Calculated properties

Q: What does DFT (PBEsol) give for SiGe [Imm2] (ε$_{biax}$ = +0.5% in the (010) plane)?
A: The length of lattice vector a is 3.942 Å, the b is 3.915 Å, the lattice parameter c is 27.76 Å, the mass density is 3.904 g/cc, the mean NN distance is 2.396 Å and the distance from silicon to the closest atom in its first coordination shell is 2.375 Å.

Task: estimate the rigid-ion Morse (force field) result for Mg$_4$SnSiO$_8$ [F$\bar{4}$3m].
Answer: isotropic shear modulus μ (Hill approximation) 57.57 GPa, Hill-averaged Young's modulus 153.1 GPa, C$_{11}$ 202.7 GPa, C$_{12}$ 122.7 GPa, C$_{44}$ 73.46 GPa and isotropic Poisson ratio (VRH) 0.329

Task: estimate the DFT (PBEsol) result for VW$_2$CN$_2$ [Cm] (ε$_{biax}$ = -3% in the (010) plane).
Answer: longest C bond length in the first coordination shell 2.143 Å and strain perpendicular to the (010) plane 1.824 %

Q: What does vdW-DF-C09 give for BaSrTi$_2$O$_6$ [Pm] (under an applied pressure of 3 GPa) (remark: doubtful)?
A: The V/N is 12 Å3/atom.

Task: estimate the r2SCAN meta-GGA result for B33 ZrNi.
Answer: V/N 17 Å3/atom
Experiment gives it a volume of 16.65 Å³/atom (diffraction).

Q: What does DFT (PBEsol) give for Cd$_2$HfZrO$_6$ [P4/mmm] (remark: doubtful)?
A: The DOS near E$_F$ (about ±0.2 eV) is 0.075 states/eV per atom.

Task: estimate the PBE+U result for CsNiCrF6 [Imma].
Answer: maximum spin magnetic moment on a single atom 2.900 Bohr magnetons

Task: estimate the SevenNet-l3i5+D3(BJ) (machine-learned potential) result for InY$_2$AlN$_4$ [P$\bar{4}$m2] (+1% [100] uniaxial strain, lateral dimensions fixed).
Answer: strain-induced change in total energy 0.858 meV per atom and uniaxial tensile stress (negative in compression) 1.825 GPa

Q: What does DFT-LDA give for wolframite-type GaTaO$_4$ (remark: doubtful)?
A: The hole effective mass m$_h$* harmonically averaged over directions is 1.299 m_e.

Task: estimate the DFT-LDA result for GeSi$_4$ [C2/m] (+3% uniaxial deformation along [010]).
Answer: calculated E$_g$ 0.3 eV
Experiment gives Si0.8Ge0.2 (alloy, amorphous) an optical gap of 1.62 eV (film, hydrogenated (a-Si1-xGex:H), glow discharge).

Q: What does PET-OMAD-S (machine-learned potential) give for AuAg [P$\bar{6}$m2]?
A: The E − E(R$\bar{3}$m) is -13.53 meV per atom.

Q: What does SevenNet-0 (machine-learned potential) give for delafossite CuRhO2 [R-3m] (-1.5% biaxial strain in the (0001) plane)?
A: The lowest zone-center optical phonon frequency (negative if imaginary) is 96.21 cm-1.

Task: estimate the PBE+D4 result for As$_2$Se$_3$ [C2/m].
Answer: bulk modulus K 34 GPa
In experiments on As2Se3 (amorphous), the bulk modulus is 14 GPa (adiabatic).

Q: What does DFT (PBE) give for B2 AlRu [Pm-3m] (-3% uniaxial strain along [111])?
A: The lowest zone-center optical phonon frequency (negative if imaginary) is 299.9 cm-1.

Q: What does DFT (PBEsol) give for CaLa$_2$HfZn$_4$ [R$\bar{3}$m] (+2% uniaxial deformation along [0001])?
A: The DOS near E$_F$ (about ±0.2 eV) is 0.964 states/eV per atom, the strain-induced change in total energy is 2.061 meV per atom and the uniaxial tensile stress (negative in compression) is 1.507 GPa.

Task: estimate the DFT (PBE) result for NiSn [Pm$\bar{3}$m].
Answer: DOS near E$_F$ (about ±0.2 eV) 0.551 states/eV per atom and ⟨v$_F$⟩ 6.058 10⁵ m/s